Computed values

When C11H14O4 (P2_1) is calculated with r2SCAN+rVV10, the calculated Eg^dir is 4.53 eV. When OsN5H12OCl3 (I4mm) is calculated with HSE06 hybrid DFT, the calculated Eg^dir is 3.91 eV, the calculated electronic band gap Eg with SOC included is 3.77 eV and the calculated direct gap Eg,dir with spin-orbit coupling included is 3.77 eV. We ran HSE06 hybrid DFT on Zn2Pd3O8 (C2/m) and found that its calculated Eg^dir is 2.68 eV and its calculated electronic band gap Eg with SOC included is 2.52 eV. When RuHgKBr6 (P312) is calculated with r2SCAN+rVV10, the calculated Eg^dir is 0.37 eV and the calculated electronic band gap Eg with SOC included is 0.35 eV. When AmMgSi2O6 (C2/c) is calculated with HSE06 hybrid DFT, the calculated Eg^dir is 1.99 eV. We ran r2SCAN+rVV10 on K4HI2Cl (P2/m) and found that its calculated Eg^dir is 4.26 eV and its calculated electronic band gap Eg with SOC included is 4.18 eV. We ran r2SCAN+rVV10 on SbAsSe3 (P2_1/m) and found that its calculated Eg^dir is 0.52 eV and its calculated electronic band gap Eg with SOC included is 0.32 eV. We ran HSE06 hybrid DFT on CuLaSe2 (P3m1) and found that its calculated Eg^dir is 2.51 eV and its calculated electronic band gap Eg with SOC included is 2.08 eV. When BaAg2OsBr8 (P-1) is calculated with HSE06 hybrid DFT, the calculated Eg^dir is 1.38 eV. When InSI (Pmmn) is calculated with HSE06 hybrid DFT, the calculated Eg^dir is 2.30 eV, the calculated electronic band gap Eg with SOC included is 2.08 eV and the calculated direct gap Eg,dir with spin-orbit coupling included is 2.16 eV. We ran HSE06 hybrid DFT on LiRb2SbS4 (Fddd) and found that its calculated Eg^dir is 3.16 eV, its calculated electronic band gap Eg with SOC included is 3.07 eV and its calculated direct gap Eg,dir with spin-orbit coupling included is 3.16 eV. When pyrite-type CdSe2 (Pa-3) is calculated with HSE06 hybrid DFT, the calculated Eg^dir is 1.71 eV and the calculated electronic band gap Eg with SOC included is 1.49 eV. When Pt3CuO6 (Cmmm) is calculated with HSE06 hybrid DFT, the calculated Eg^dir is 0.15 eV. We ran HSE06 hybrid DFT on SnMnMgCl6 (P-31c) and found that its calculated Eg^dir is 4.15 eV and its calculated electronic band gap Eg with SOC included is 3.94 eV. We ran HSE06 hybrid DFT on La4N2Se3 (C2/m) and found that its calculated Eg^dir is 2.15 eV and its calculated electronic band gap Eg with SOC included is 1.90 eV. We ran HSE06 hybrid DFT on Cs2US2F2 (C2/m) and found that its calculated Eg^dir is 3.13 eV. When Ba3AlB3O9 (R-3) is calculated with HSE06 hybrid DFT, the calculated Eg^dir is 6.48 eV and the calculated electronic band gap Eg with SOC included is 6.32 eV. We ran HSE06 hybrid DFT on C8H15NO6 (P2_1) and found that its calculated Eg^dir is 6.40 eV and its calculated electronic band gap Eg with SOC included is 6.37 eV. We ran r2SCAN+U on CoP2O7 (P-1) and found that its calculated Eg^dir is 1.21 eV. When Fe2AgTlCl8 (R-3) is calculated with HSE06 hybrid DFT, the calculated Eg^dir is 2.87 eV and the calculated electronic band gap Eg with SOC included is 2.83 eV. We ran HSE06 hybrid DFT on Sc2S3 (C2/c) and found that its calculated Eg^dir is 2.08 eV and its calculated electronic band gap Eg with SOC included is 1.92 eV. In experiments on Sc2S3 (Fddd), the band gap is 2.53 eV (powder, diffuse reflection spectroscopy) and the band gap is 2.8 eV. We ran HSE06 hybrid DFT on CaGeO3 (C2/c) and found that its calculated Eg^dir is 5.07 eV and its calculated electronic band gap Eg with SOC included is 4.96 eV. We ran r2SCAN+rVV10 on Sc2MgI6 (C2/m) and found that its calculated Eg^dir is 0.20 eV and its calculated electronic band gap Eg with SOC included is 0.15 eV. We ran HSE06 hybrid DFT on LiSb3O8 (P2_1/c) and found that its calculated Eg^dir is 3.04 eV, its calculated electronic band gap Eg with SOC included is 3.05 eV and its calculated direct gap Eg,dir with spin-orbit coupling included is 3.05 eV. We ran HSE06 hybrid DFT on PaDyN2Se (I4mm) (remark: 4f levels left out) and found that its calculated Eg^dir is 2.64 eV, its calculated electronic band gap Eg with SOC included is 2.31 eV and its calculated direct gap Eg,dir with spin-orbit coupling included is 2.40 eV. When InVO5P (P-1) is calculated with HSE06 hybrid DFT, the calculated Eg^dir is 3.05 eV. We ran HSE06 hybrid DFT on BaPoB2O6 (R-3) and found that its calculated Eg^dir is 4.72 eV, its calculated electronic band gap Eg with SOC included is 3.82 eV and its calculated direct gap Eg,dir with spin-orbit coupling included is 3.82 eV. We ran r2SCAN meta-GGA on scottyite (Cu2BaSi2O7) and found that its calculated Eg^dir is 1.84 eV. When CdNaBr3 (R-3) is calculated with r2SCAN+rVV10, the calculated Eg^dir is 3.72 eV. We ran HSE06 hybrid DFT on Pr3Si2S8I (C2/c) (remark: 4f levels left out) and found that its calculated Eg^dir is 3.55 eV, its calculated electronic band gap Eg with SOC included is 3.45 eV and its calculated direct gap Eg,dir with spin-orbit coupling included is 3.47 eV. We ran HSE06 hybrid DFT on BiCaCsCl6 (P312) and found that its calculated Eg^dir is 5.12 eV, its calculated electronic band gap Eg with SOC included is 3.88 eV and its calculated direct gap Eg,dir with spin-orbit coupling included is 3.90 eV. We ran HSE06 hybrid DFT on Ag2Ba2TeSe2 (C2/m) and found that its calculated Eg^dir is 1.71 eV, its calculated electronic band gap Eg with SOC included is 1.58 eV and its calculated direct gap Eg,dir with spin-orbit coupling included is 1.58 eV.